BiCuSeCl<sub>2</sub> [No. 63]; rev-vdW-DF2; volume 23.0 Å³ per atom
ordered Ba$_{0.5}$Sr$_{0.5}$TiSe$_{3}$ [P4/mmm]; DFT-PBE; volume 25.8 Å³ per atom
Ti<sub>5</sub>Te<sub>2</sub>Se<sub>2</sub> [No. 12]; PET-OMAD-S (machine-learned potential); volume 18.9 Å³ per atom
InAuO<sub>2</sub> [No. 194], ε_[11-20] = +1.2%, uniaxial; DFT-PBEsol; volume 14.7 Å³ per atom
Ca<sub>4</sub>PI<sub>5</sub> [No. 139]; PET-OMAD-S+D3(BJ) (machine-learned potential); volume 36.2 Å³ per atom
CdMg<sub>3</sub>O<sub>4</sub> [No. 221]; DFT-PBEsol; volume 10.6 Å³ per atom
PbPd<sub>2</sub>Y<sub>2</sub> [No. 127], ε_[001] = +1%, uniaxial; DFT-PBEsol; volume 21.9 Å³ per atom [experiment: unstrained PbPd2Y2 (P4/mbm): volume = 21.95 Å³/atom (diffraction)]
HgS [No. 186]; Stillinger-Weber (force field); volume 25.1 Å³ per atom [experiment: HgS (F-43m): volume = 25.05 Å³/atom (diffraction)]
thortveitite-type Y<sub>2</sub>Si<sub>2</sub>O<sub>7</sub>; DFT-r2SCAN; volume 13.0 Å³ per atom [experiment: volume = 12.92 Å³/atom (280 K, diffraction)]
GeCSi<sub>2</sub>O<sub>8</sub> [No. 143], at a pressure of 15 GPa; DFT-PBE; volume 12.0 Å³ per atom
rock-salt AgF, (110) plane strained biaxially by +1%; AM05; volume 14.8 Å³ per atom [experiment: unstrained AgF (Fm-3m): volume = 14.89 Å³/atom (diffraction)]
SnSiO<sub>4</sub> [No. 65], at a pressure of 6 GPa; MACE-MPA-0 (machine-learned potential); volume 10.0 Å³ per atom